Simulation summary

1. HfVS4, sheet, +1.6% uniaxial strain in its plane, at right angles to a shortest lattice vector: DFT-LDA magnetization M 0.15 Bohr magnetons per atom
2. Fe₂CaSb₃O₈ (Ama2, #40): PBE+U magnetization M 0.00 Bohr magnetons per atom
3. Ti2CoSi (F-43m), +1% biaxial strain in the (001) plane: GGA-PBE magnetization M 0.75 Bohr magnetons per atom
4. NiPdPtFe (Pmmm, #47), +2% uniaxial deformation along [001], cell otherwise fixed: GGA-PBEsol magnetization M 1.20 Bohr magnetons per atom
5. Co (Fm3̄m, #225): WC magnetization M 1.65 Bohr magnetons per atom [expt.: saturation moment per atom 1.7 μB (fcc, bulk phase value)]
6. V₂NiAg₂F₁₄ (C2/m, #12): PBE+U magnetization M 0.21 Bohr magnetons per atom
7. W4CoNi (R-3m): r²SCAN magnetization M 0.28 Bohr magnetons per atom
8. RuHfSn₂O₆ (P4/mmm, #123): HSE magnetization M 0.20 Bohr magnetons per atom
9. Ni₂Fe₃ (C2/m, #12), under biaxial strain of +2.4% in the (100) plane: GGA-PBEsol magnetization M 1.78 Bohr magnetons per atom [expt.: unstrained Fe0.6Ni0.4 (alloy, Fm-3m): saturation moment per atom 1.78 μB (magnetisation)]
10. La2VAlO6 (P4/mmm): r²SCAN magnetization M 0.20 Bohr magnetons per atom
11. LiCuNiF4 (Imma): PBE+U magnetization M 0.29 Bohr magnetons per atom
12. NiSb₂O₄ (P4₂/mbc, #135): r²SCAN magnetization M 0.00 Bohr magnetons per atom
13. olivine-type FeLiAsO₄: rev-vdW-DF2 magnetization M 0.57 Bohr magnetons per atom
14. Sr2HfMnO6 (I4/m): r²SCAN magnetization M 0.30 Bohr magnetons per atom
15. FeCaSi₂O₆ (C2/c, #15), -0.75% [001] uniaxial strain: PBEsol+U magnetization M 0.40 Bohr magnetons per atom
16. Co₃Cu₃Ni₂ (P6̄m2, #187): GGA-PBE magnetization M 0.80 Bohr magnetons per atom
17. NbVC₂ (P6̄m2, #187): SCAN magnetization M 0.29 Bohr magnetons per atom
18. FeCr₃O₆ (R3, #146): GGA-PBE magnetization M 0.20 Bohr magnetons per atom
19. Li₂CuSb (Fm3̄m, #225), with the lattice vectors of NaLi₂Sb: GGA-PBEsol magnetization M 0.00 Bohr magnetons per atom
20. Co₈PtFe₂Mn (Pmm2, #25): DFT-LDA magnetization M 1.09 Bohr magnetons per atom
21. CdMnO2 (R-3m), +2.4% biaxial strain in the (0001) plane, other dimensions held: AM05 magnetization M 1.24 Bohr magnetons per atom
22. VMo₃S₇Se (P3m1, #156), (0001) plane strained biaxially by -1.5%, remaining dimensions unchanged: rev-vdW-DF2 magnetization M 0.05 Bohr magnetons per atom
23. FeLiPO₄ (Pnma, #62), (001) plane strained biaxially by -3%, remaining dimensions unchanged: GGA-PBEsol (remark: not the ground state) magnetization M 0.57 Bohr magnetons per atom [expt.: unstrained FeLiPO4 (orthorhombic olivine, Pnma): saturation moment per atom 0.6286 μB (single crystal, in a saturating field, 5 K, pulsed-field magnetization)]
24. FeCoPdNi (Pmmm): revTPSS magnetization M 1.40 Bohr magnetons per atom [expt.: FeCoPdNi (alloy, Fm-3m): saturation moment per atom 1.453 μB (50 K, isothermal magnetization)]